Calculated properties

Crystal & Space group & Case & observed & Functional & Remark & Result \\
\hline
Ta$_2$O$_5$ & Cmmm & - & Ta2O5 (phase not stated): density 8.02 g/cm³ & DFT (PBE) & - & lattice constant a 3.871 Å; lattice constant b 13.15 Å; lattice constant c 3.891 Å; density 7.410 g/cm³; mean distance to the nearest neighbour 1.949 Å; shortest distance from O to its first shell of neighbours 1.915 Å \\
In$_3$Sc$_4$N$_7$ & R$\bar{3}$m & (0001) biaxial strain, ε = +1% & - & DFT (PBE) & - & lattice constant a 3.292 Å; lattice constant c 55.03 Å; density 6.003 g/cm³; mean distance to the nearest neighbour 2.292 Å; shortest distance from In to its first shell of neighbours 2.341 Å; longest distance from In to its first shell of neighbours 2.347 Å \\
CrTiSiN & R3m & +2% biaxial strain in the (0001) plane & - & DFT (PBEsol) & - & lattice constant a 2.959 Å; lattice constant c 18.38 Å; density 5.073 g/cm³; mean distance to the nearest neighbour 2.134 Å; shortest distance from Cr to its first shell of neighbours 1.948 Å; longest distance from Cr to its first shell of neighbours 1.948 Å \\
Zn$_3$Mn & P4/mmm & (001) biaxial strain, ε = +0.8% & - & DFT (PBEsol) & - & lattice constant a 3.827 Å; lattice constant c 3.572 Å; density 7.968 g/cm³; mean distance to the nearest neighbour 2.618 Å; shortest distance from Mn to its first shell of neighbours 2.618 Å; longest distance from Mn to its first shell of neighbours 2.706 Å \\
eta-AuSn4 & Ccce & +0.8% biaxial strain in the (010) plane & AuSn4 (Ccce): a = 6.547, b = 11.757, c = 6.496 Å (X-ray diffraction, on the paper's own axes); unstrained AuSn4 (η, PtSn4 type, Aea2): density 9.2 g/cm³ & DFT (PBE) & - & lattice constant a 6.724 Å; lattice constant b 11.82 Å; lattice constant c 6.605 Å; density 8.500 g/cm³; mean distance to the nearest neighbour 2.909 Å; shortest distance from Sn to its first shell of neighbours 2.909 Å \\
orthorhombic NiSi & Pnma & - & a = 5.175, b = 3.332, c = 5.609 Å (diffraction, on the paper's own axes), density 5.86 g/cm³ (B31 (MnP type)) & DFT (PBEsol) & - & lattice constant a 5.133 Å; lattice constant b 3.326 Å; lattice constant c 5.537 Å; density 6.098 g/cm³; mean distance to the nearest neighbour 2.265 Å; shortest distance from Ni to its first shell of neighbours 2.265 Å \\
MgCaAsI & Pmm2 & - & - & DFT (PBE) & - & lattice constant a 4.541 Å; lattice constant b 4.788 Å; lattice constant c 6.864 Å; density 2.962 g/cm³; mean distance to the nearest neighbour 2.757 Å \\
TaMoW$_2$N$_4$ & P3m1 & uniaxial strain ∥ [1$\bar{1}$00]: -1.2% & - & DFT (PBEsol) & - & lattice constant a 2.824 Å; lattice constant c 11.56 Å; density 14.46 g/cm³; mean distance to the nearest neighbour 2.152 Å; shortest distance from Ta to its first shell of neighbours 2.224 Å; longest distance from Ta to its first shell of neighbours 2.259 Å \\
orthorhombic MgGeN$_2$ & - & (001) biaxial strain, ε = +2% & MgGeN2 (wurtzite-derived orthorhombic, Pna21): a = 5.494, b = 6.611, c = 5.166 Å (powder, on the paper's own axes); unstrained MgGeN2 (Pna21): density 4.41 g/cm³ (X-ray density, X-ray powder diffraction) & DFT (PBEsol) & - & lattice constant a 5.609 Å; lattice constant b 6.752 Å; lattice constant c 5.106 Å; density 4.292 g/cm³; mean distance to the nearest neighbour 1.930 Å; shortest distance from N to its first shell of neighbours 1.863 Å \\
ordered InP$_{0.5}$As$_{0.5}$ & P$\bar{4}$m2 & - & - & DFT (PBE) & - & lattice constant a 4.293 Å; lattice constant c 6.075 Å; density 4.976 g/cm³; mean distance to the nearest neighbour 2.615 Å \\
InCdTeSe & P4/mmm & uniaxial strain ∥ [110]: +1.5% & - & DFT (PBEsol) & - & lattice constant a 4.207 Å; lattice constant c 5.815 Å; density 6.998 g/cm³; mean distance to the nearest neighbour 2.908 Å; shortest distance from In to its first shell of neighbours 2.908 Å; longest distance from In to its first shell of neighbours 3.002 Å \\
double perovskite OsCaBa$_2$O$_6$ & - & (111) biaxial strain, ε = +1% & unstrained OsCaBa2O6 (double perovskite, Fm-3m): a = 8.319 Å & DFT (PBEsol) & not the ground state & lattice constant a 8.352 Å; density 6.853 g/cm³; mean distance to the nearest neighbour 2.156 Å; shortest distance from Ba to its first shell of neighbours 2.912 Å; longest distance from Ba to its first shell of neighbours 2.976 Å; strain normal to the (111) plane -0.931 % \\